First-principles data

θ-dinickel silicide (space group P6_3/mmc, No. 194)
functional: PET-OMat-S (machine-learned potential)
atomic volume: 11 Å3/atom
lab value: volume = 10.22 Å³/atom (diffraction)

SrY2CoO5 (space group Immm), +2.4% biaxial strain in the (001) plane
functional: PET-OMat-S (machine-learned potential)
atomic volume: 14 Å3/atom

orthorhombic Be2ZnF6 (space group C222, No. 21)
functional: PBEsol
atomic volume: 15 Å3/atom

trigonal ordered In0.5Ga0.5N (space group P3m1, No. 156)
functional: LDA
atomic volume: 13 Å3/atom

tetragonal BaCaTiSnO6 (space group I-4, No. 82)
functional: PBE
atomic volume: 13 Å3/atom

orthorhombic TiMoVN3 (space group Imm2, No. 44), pressure: 3 GPa
functional: PBEsol
atomic volume: 9 Å3/atom

CoFe2Pt (space group P4/mmm)
functional: PBEsol
remark: not the ground state
atomic volume: 12 Å3/atom

monoclinic ordered VGe0.5Si1.5 (space group C2, No. 5)
functional: PBEsol
atomic volume: 13 Å3/atom